First-principles data

vdW-DF-cx run on Bi4GeTe7 in P-3m1 finished: a = 4.353 Å, lattice parameter c = 23.797 Å; vs measured: a = 4.351 Å (trigonal)
rVV10 run on Cs2ZnSn3Se8 in P2_12_12_1 finished: a = 7.909 Å, lattice parameter b = 12.564 Å, lattice parameter c = 18.686 Å; vs measured: a = 7.815, b = 12.653, c = 18.375 Å (293 K, diffraction, on the paper's own axes)
B3LYP run on H-phase Ti2AlN finished: volume per atom = 13.2 A^3/atom
HSE06 run on t-tellurium finished: calculated electronic band gap = 0.89 eV; vs measured: band gap 0.34 eV (300 K)
HSE06+D3 run on kagome-staircase nickel orthovanadate (remark: D3 may have made this false) finished: c33 = 253 GPa, c44 = 66.4 GPa, c66 = 72.3 GPa
r2SCAN run on BST 50/50 (BaSrTi2O6) in Fm-3m finished: formation energy from the elements = -3.43 eV/atom
vdW-DF3-opt2 run on aluminate sodalite Ca4Al6WO16 in I-43m finished: volume per atom = 15.3 A^3/atom; vs measured: volume 14.85 Å³/atom (diffraction)
revPBE run on Cu12Sb4S13 tetrahedrite finished: calculated electronic band gap = 0.00 eV
vdW-DF2 run on olivine cadmium orthogermanate finished: volume per atom = 15.1 A^3/atom; vs measured: volume 13.54 Å³/atom (diffraction)
r²SCAN+D4 run on D022 tantalum trialuminide in I4/mmm finished: a = 3.826 Å, lattice parameter c = 8.483 Å; vs measured: a = 3.85 Å (TiAl3 type (DO22))
r²SCAN0 run on cadmium germanium diphosphide chalcopyrite finished: formation energy from the elements = -0.20 eV/atom; vs measured: formation enthalpy -97.2 kJ/mol
PBE+U run on columbite manganese(II) niobate finished: a = 14.606 Å, lattice parameter b = 5.879 Å, lattice parameter c = 5.122 Å; vs measured: a = 14.424, b = 5.761, c = 5.084 Å (diffraction, on the paper's own axes)